First-principles data

Measurements on Pt3Ga (P4/mbm) find a volume of 14.76 Å³/atom (diffraction).
Task: estimate the r²SCAN result for Pt3Ga in P4/mmm.
Answer: V/N 15 A^3/atom

Task: estimate the r2SCAN+U result for K2FeO3 in Cmcm.
Answer: V/N 18 A^3/atom

Task: estimate the r²SCAN result for CaNi2Ge in P63/mmc.
Answer: V/N 17 A^3/atom

Q: What does r²SCAN give for RbNaSiF6 in F-43m?
A: The V/N is 15 A^3/atom.

Measurements on CoO2 (Cm) find a volume of 10.12 Å³/atom (diffraction).
Task: estimate the r²SCAN result for CoO2 (cobalt(IV) oxide) in Pbcn.
Answer: V/N 8 A^3/atom

Task: estimate the r²SCAN result for YCo2Sn in Fm-3m.
Answer: V/N 17 A^3/atom

Task: estimate the PBE result for V2BAs in P63/mmc.
Answer: V/N 12 A^3/atom

In the lab, Br (Cmce) shows a volume of 33.99 Å³/atom (250 K, diffraction).
Task: estimate the r2SCAN+D3 result for Br (elemental bromine) in Immm.
Answer: V/N 30 A^3/atom

Task: estimate the r²SCAN result for KLi2AlF6 in P312.
Answer: V/N 13 A^3/atom

Q: What does HSEsol give for KPrSiS4 in P21?
A: The V/N is 25 A^3/atom.

Task: estimate the r2SCAN+rVV10 result for Gd2ZnSb4 in P-4m2.
Answer: V/N 26 A^3/atom

Task: estimate the r²SCAN result for IrOF2 in C2/c.
Answer: V/N 12 A^3/atom

Task: estimate the r²SCAN result for LiCu2Ga in Fm-3m.
Answer: V/N 12 A^3/atom

Q: What does r²SCAN give for HfSeS in R-3m?
A: The V/N is 26 A^3/atom.

In the lab, Cs2HgI4 (P21) shows a volume of 50.80 Å³/atom (diffraction).
Q: What does r2SCAN+rVV10 give for Cs2HgI4 (caesium tetraiodomercurate) in P21/m?
A: The V/N is 47 A^3/atom.

Q: What does r2SCAN+rVV10 give for CsYO2 in P63/mmc?
A: The V/N is 18 A^3/atom.

Task: estimate the r2SCAN+rVV10 result for YScCl3 in C2/m.
Answer: V/N 24 A^3/atom

Measurements on Tb2O3 (C2/m) find a volume of 14.19 Å³/atom (diffraction).
Task: estimate the r²SCAN result for Tb2O3 in R-3c.
Answer: V/N 15 A^3/atom

Task: estimate the r²SCAN result for CrO(SeO3) in P21/m.
Answer: V/N 13 A^3/atom

Q: What does r2SCAN+rVV10 give for Ni2Ga2S5 in P-3m1?
A: The V/N is 18 A^3/atom.

As measured, YVO4 (I41/amd) has a volume of 13.28 Å³/atom (diffraction).
Q: What does r2SCAN+U give for YVO4 (yttrium vanadate) in I41/amd?
A: The V/N is 13 A^3/atom.

As measured, Li2BeF4 (R-3) has a volume of 10.82 Å³/atom (diffraction).
Task: estimate the HSE06 result for phenakite-type dilithium tetrafluoroberyllate.
Answer: V/N 11 A^3/atom

Task: estimate the r²SCAN result for Ba2LaTaO6 in P21/c.
Answer: V/N 16 A^3/atom

Q: What does r2SCAN+D4 give for AlN4Cl3 in C2/c?
A: The V/N is 23 A^3/atom.

Q: What does r²SCAN give for NaCaAl4 in R3m?
A: The V/N is 21 A^3/atom.

Q: What does r²SCAN give for K2HgTe in Fm-3m?
A: The V/N is 36 A^3/atom.

Task: estimate the r²SCAN result for Zr5ZnGa2 in Cmcm.
Answer: V/N 20 A^3/atom

Task: estimate the r2SCAN+U result for Sr2Fe6O11 in P1.
Answer: V/N 14 A^3/atom

Task: estimate the HSE06 result for Ra4TiSi3O12 in P1.
Answer: V/N 18 A^3/atom

Q: What does PBE give for ordered MnTe0.75S0.25 in R3m?
A: The V/N is 28 A^3/atom.

Q: What does r2SCAN+rVV10 give for BiC6F3 in P3m1?
A: The V/N is 12 A^3/atom.

Q: What does r²SCAN give for Mg3Be2Si5N10 in P1?
A: The V/N is 10 A^3/atom.